First-principles data

[PBE0] rock-salt LiBr: calculated smallest direct gap = 7.103 eV; vs experiment: band gap = 7.6 eV
[DFT (PBEsol)] MnFe2Ir4Ni5 (Pmmm, no. 47): energy of formation = -0.06 eV/atom
[rVV10] Ga2AlBN4 (Pmm2): energy of formation = -0.32 eV/atom
[DFT (PBE)] Ho2Fe15Pb2 (R-3m, no. 166): volume = 14.7 Å³/atom
[DFT (PBE)] B1-MoN (remark: doubtful: it includes the strain energy of another functional's geometry): energy relative to the P63mc structure = 391.5 meV/atom
[PET-OMAD-S (machine-learned potential)] rock-salt RbBr (Fm-3m), -1% uniaxial strain along [001]: energy relative to the unstrained cell = 0.381 meV/atom, uniaxial stress, positive in tension = -0.323 GPa
[r2SCAN meta-GGA] Cd4P6ICl (C2), +0.8% biaxial strain in the (010) plane: calculated band gap = 1.44 eV
[PET-MAD-S 1.6 (machine-learned potential)] GaBPAs (P3m1) (remark: without LO-TO splitting): top optical phonon = 664 cm-1
[PET-OMat-S (machine-learned potential)] RuNi2Al6 (P-3m1, no. 164): shear modulus (Hill average) = 35.82 GPa, Young's modulus (Hill average) = 97.21 GPa, elastic constant C11 = 163.4 GPa, elastic constant C12 = 88.14 GPa, elastic constant C13 = 87.97 GPa, elastic constant C33 = 162.4 GPa
[revTPSS] In4YAs3N8 (P3m1, no. 156), lattice fixed to that of In4YSc3N8: density of states within about 0.4 eV of the Fermi level = 0.122 states/eV per atom
[r2SCAN meta-GGA] MnFe7 (P2/m, no. 10) (remark: doubtful: it includes the strain energy of another functional's geometry): energy of formation = 0.09 eV/atom
[DFT (PBE)] PtPd2NiSi4 (Pm): energy of formation = -0.55 eV/atom